We ran r²SCAN on monoclinic ordered Hf0.5Ti0.5N (C2/m, monoclinic) and found that its electronic DOS in a window of about ±0.4 eV centered on the Fermi energy is 0.391 states/eV per atom.
We ran r²SCAN on trigonal HfZr3Nb2N6 (P3m1, trigonal) ((0001) in-plane biaxial strain of +1%) and found that its electronic DOS in a window of about ±0.4 eV centered on the Fermi energy is 0.374 states/eV per atom and its average of the two in-plane principal stresses (tension taken as positive) is 4.478 GPa.
When monoclinic TiRuO4 (P21/c, monoclinic) ((010) in-plane biaxial strain of +2%) is calculated with GGA-PBE, the electronic DOS in a window of about ±0.4 eV centered on the Fermi energy is 0.656 states/eV per atom, the spin polarization near EF is -17.15 %, the largest single-site spin moment (m_max) is 0.302 μB, the E_strained − E_unstrained is 9.227 meV/atom and the average of the two in-plane principal stresses (tension taken as positive) is 7.370 GPa.
We ran GGA-PBEsol on GeFe2O4 (Fd-3m) (spins ferromagnetic) and found that its electronic DOS in a window of about ±0.4 eV centered on the Fermi energy is 0.459 states/eV per atom, its spin polarization near EF is -98.91 % and its largest single-site spin moment (m_max) is 3.560 μB. Measurements on GeFe2O4 (Fd-3m) find an ordered moment of 4.05 μB (for Fe, 1.8 K, neutron powder diffraction).
When tetragonal Ba2YCu3O8 (P4/mmm, tetragonal) ((001) in-plane biaxial strain of -3%) is calculated with GGA-PBEsol (remark: doubtful), the electronic DOS in a window of about ±0.4 eV centered on the Fermi energy is 0.474 states/eV per atom.
When ZrRuCo5Ge6 (Cmm2) (+3% biaxial strain in the (010) plane) is calculated with GGA-PBE, the electronic DOS in a window of about ±0.4 eV centered on the Fermi energy is 0.851 states/eV per atom.
When hexagonal Au2AlPbO4 (P-6m2, hexagonal) (+3% biaxial (0001) strain at constant perpendicular cell length) is calculated with GGA-PBE, the electronic DOS in a window of about ±0.4 eV centered on the Fermi energy is 0.257 states/eV per atom and the average of the two in-plane principal stresses (tension taken as positive) is 5.141 GPa.
When hexagonal TiMoN2 (P-6, hexagonal) (+2% [11-20] uniaxial strain, lateral dimensions fixed) is calculated with GGA-PBE (remark: doubtful), the electronic DOS in a window of about ±0.4 eV centered on the Fermi energy is 0.248 states/eV per atom.
When rhombohedral TiVSi (R3m, rhombohedral) (at a pressure of 6 GPa) is calculated with r²SCAN, the electronic DOS in a window of about ±0.4 eV centered on the Fermi energy is 0.804 states/eV per atom.
We ran GGA-PBEsol on monoclinic NiCuIn2 (C2/m, monoclinic) and found that its electronic DOS in a window of about ±0.4 eV centered on the Fermi energy is 0.371 states/eV per atom.
We ran GGA-PBEsol on orthorhombic Ni5CuAl6 (Cmmm, orthorhombic) (sheared by +2.4% between the [001] and [100] axes) and found that its electronic DOS in a window of about ±0.4 eV centered on the Fermi energy is 0.344 states/eV per atom, its E_strained − E_unstrained is 2.662 meV/atom and its shear stress component is 2.957 GPa.
When trigonal As2AlB3N6 (P3m1, trigonal) is calculated with PBE+D3(BJ), the electronic DOS in a window of about ±0.4 eV centered on the Fermi energy is 0.177 states/eV per atom.
When rhombohedral TiCrC2 (R-3m, rhombohedral) is calculated with LDA (remark: doubtful), the electronic DOS in a window of about ±0.4 eV centered on the Fermi energy is 0.538 states/eV per atom.
We ran rSCAN on rhombohedral Al4HfZrC5 (R3m, rhombohedral) ((0001) in-plane biaxial strain of +3%) and found that its electronic DOS in a window of about ±0.4 eV centered on the Fermi energy is 0.144 states/eV per atom.
When ZrSiC2 (Pm) is calculated with GGA-PBE, the electronic DOS in a window of about ±0.4 eV centered on the Fermi energy is 0.233 states/eV per atom.
When cubic ZnFe2Se4 (Fd-3m, cubic) is calculated with GGA-PBEsol (remark: not the ground state), the electronic DOS in a window of about ±0.4 eV centered on the Fermi energy is 0.919 states/eV per atom, the spin polarization near EF is -69.68 % and the largest single-site spin moment (m_max) is 0.954 μB.
We ran GGA-PBEsol on orthorhombic ordered Si1.5Ge0.5C (Cmc21, orthorhombic) and found that its electronic DOS in a window of about ±0.4 eV centered on the Fermi energy is 0.209 states/eV per atom.
We ran rev-vdW-DF2 on trigonal Pb6C5Ge (P3m1, trigonal) and found that its electronic DOS in a window of about ±0.4 eV centered on the Fermi energy is 0.256 states/eV per atom.
We ran GGA-PBEsol on Pb3SnRu2O9 (P4/mmm) (+2% biaxial strain in the (100) plane, other dimensions held) and found that its electronic DOS in a window of about ±0.4 eV centered on the Fermi energy is 0.378 states/eV per atom, its spin polarization near EF is -15.88 %, its largest single-site spin moment (m_max) is 1.023 μB, its E_strained − E_unstrained is 12.37 meV/atom and its average of the two in-plane principal stresses (tension taken as positive) is 7.449 GPa.
When orthorhombic Nb2WMoSe8 (Imm2, orthorhombic) ((010) in-plane biaxial strain of +3%) is calculated with GFN1-xTB (tight binding), the electronic DOS in a window of about ±0.4 eV centered on the Fermi energy is 0.539 states/eV per atom, the E_strained − E_unstrained is 14.74 meV/atom and the average of the two in-plane principal stresses (tension taken as positive) is 3.981 GPa.
We ran r²SCAN on orthorhombic Ba2LaCu3O7 (at a pressure of 10 GPa) and found that its electronic DOS in a window of about ±0.4 eV centered on the Fermi energy is 0.255 states/eV per atom.
We ran r²SCAN on trigonal ordered Sn0.25Si0.75 (P3m1, trigonal) and found that its electronic DOS in a window of about ±0.4 eV centered on the Fermi energy is 0.139 states/eV per atom.
When trigonal ordered W0.5Mo0.5Al5 (P312, trigonal) (uniaxially strained by -1% along [11-20]) is calculated with GGA-PBEsol, the electronic DOS in a window of about ±0.4 eV centered on the Fermi energy is 0.190 states/eV per atom, the E_strained − E_unstrained is 1.087 meV/atom and the uniaxial stress (tension positive) is -2.249 GPa.
When monoclinic Cu2TaCo3 (Cm, monoclinic) is calculated with LDA, the electronic DOS in a window of about ±0.4 eV centered on the Fermi energy is 1.057 states/eV per atom, the spin polarization near EF is -25.42 % and the largest single-site spin moment (m_max) is 0.997 μB.